Calculated properties

* InBAlAs3 in No. 8: DFT-PBEsol formation enthalpy -0.1 eV/atom
* AlInO3 in R3c: MACE-MPA-0 (machine-learned potential) bulk modulus B0 167 GPa
* NbRuSr2O6 in No. 123: DFT (LDA) (remark: doubtful) N(E) within ~0.2 eV of EF 0.299 states/eV per atom, electron spin polarization in an energy window around EF -2.02 %, maximum spin magnetic moment on a single atom 0.549 Bohr magnetons
* GaAlB2N4 in No. 38: DFT (LDA) hole effective mass (harmonic mean over directions) 0.627 m_e
* wurtzite CdSe: DFT-PBE mean atomic volume 30 Å3/atom [measured: volume = 28.05 Å³/atom (diffraction)]
* Sc2BAl3N6 in No. 8: DFT-PBEsol computed electronic band gap 1.8 eV
* W2MoN3 in No. 139, at 4 GPa: DFT (LDA) N(E) within ~0.2 eV of EF 0.306 states/eV per atom
* Ge2ZrTiO6 in No. 225: SevenNet-0 (machine-learned potential) mean atomic volume 13 Å3/atom
* MnK2PI in No. 46, ε_biax = +1% in the (100) plane: DFT-PBE (remark: not the ground state; doubtful) hole effective mass (harmonic mean over directions) 2.456 m_e
* NbTiCN in No. 123: DFT-PBE formation enthalpy -1.1 eV/atom
* Ag3Sb in Pmmn: DFT-r2SCAN N(E) within ~0.2 eV of EF 0.190 states/eV per atom
* ordered W0.5Mo0.5Se2 in No. 59, +1% [010] uniaxial strain: GW (G0W0 from PBEsol) computed electronic band gap 1.2 eV [measured: W0.5Mo0.5Se2 (monolayer, P63/mmc): optical gap = 1.65 eV (monolayer, 12 K, photoluminescence)]
* ordered In0.25Ga0.75P in No. 115, cell parameters taken from InGa3As4: DFT-PBEsol computed minimum direct energy gap 0.496 eV
* NbLi7O6 in No. 146: DFT-r2SCAN computed minimum direct energy gap 4.531 eV
* NiCo2Fe2 in No. 107, [110], [001] shear strain component = +1.2%: DFT-PBEsol magnetic moment per atom 1.8 μB per atom
* Ga3Sc2YN6 in No. 5, ε_biax = +1% in the (010) plane: PET-OMat-S+D3(BJ) (machine-learned potential) strain energy 2.758 meV per atom, mean in-plane normal stress in the tension-positive convention 3.959 GPa